Computed values

1. RbAgO (space group I4/mmm), biaxially strained by -1.5% in the (001) plane, cell otherwise fixed: HSE06@PBE theoretical smallest direct gap 3.040 eV
2. wurtzite AlAs (space group P63mc), +3% shear strain between [0001] and [11-20]: GLLB-SC theoretical smallest direct gap 3.076 eV; vs experimental value: unstrained AlAs (zincblende, F-43m): smallest direct gap = 3.02 eV (300 K)
3. calcium cyanamide (CaCN2) (space group R-3m), +1% equibiaxial strain in (0001): r²SCAN theoretical smallest direct gap 4.772 eV
4. ordered Zn0.5Cd0.5O (space group P4/mmm): LAK theoretical smallest direct gap 2.017 eV
5. ordered Sn0.25Si0.75O2 (space group P3): PBE0@PBE theoretical smallest direct gap 6.136 eV
6. WSTe (space group R3m): HSE06@PBE theoretical smallest direct gap 2.071 eV
7. Sr2ZrSnO6 (space group P4/mmm): PBE0@PBE theoretical smallest direct gap 5.122 eV
8. ordered Si0.5Ge0.5 (space group Pmma), -2% equibiaxial strain in (100): GGA-PBE theoretical smallest direct gap 0.268 eV
9. boron nitride (BN) (space group F-43m): HSE03 theoretical smallest direct gap 10.26 eV; vs experimental value: BN (hexagonal (h-BN), P63/mmc): smallest direct gap = 6.45 eV (film, doped, 300 K, photocurrent excitation spectroscopy)
10. B3N2As (space group P-6m2): HSEsol theoretical smallest direct gap 0.315 eV
11. 2H-SiC (space group P63mc), started as wurtzite: GGA-PBEsol theoretical smallest direct gap 3.829 eV; vs experimental value: SiC (3C, F-43m): smallest direct gap = 6.0 eV (298 K)
12. Ba3SrNb2O9 (space group P6_3/mmc): HSE06@PBE theoretical smallest direct gap 5.316 eV